First-principles data

lutetium oxide bromide [P4/nmm] | HSE06+D3 | atomic volume 18.8 Å3/atom; vs lab value: volume = 19.73 Å³/atom (293 K, diffraction)
CoTiAs₂O₆ [I-42d] | HSE | atomic volume 14.6 Å3/atom
Li₃MoCl₆ [R3m] | r²SCAN+D4 | atomic volume 21.3 Å3/atom
RbLiSiN₂ [Cccm] | HSE | atomic volume 14.2 Å3/atom
Tl₂TeCl₆ [Fd-3m] | r²SCAN+rVV10 | atomic volume 84.2 Å3/atom; vs lab value: Tl2TeCl6 (Fm-3m): volume = 28.68 Å³/atom (diffraction)
Rb2SnBr5Cl [Cm] | vdW-DF3-opt2 | atomic volume 32.4 Å3/atom
Li₇MgN₃ [R-3m] | r²SCAN | atomic volume 9.0 Å3/atom
MnVO₃ [Cc] | r²SCAN+U | atomic volume 10.4 Å3/atom
CeOsGe [P4/nmm] | r²SCAN | atomic volume 21.1 Å3/atom
Ga4B6O15 [R3] | r²SCAN | atomic volume 10.7 Å3/atom
LaNiO₃ [R-3c] | r²SCAN+rVV10 | atomic volume 11.1 Å3/atom; vs lab value: volume = 11.25 Å³/atom (diffraction)
calcium magnesium silicide [Pnma] | r²SCAN | atomic volume 26.2 Å3/atom; vs lab value: volume = 22.68 Å³/atom (100 K, diffraction)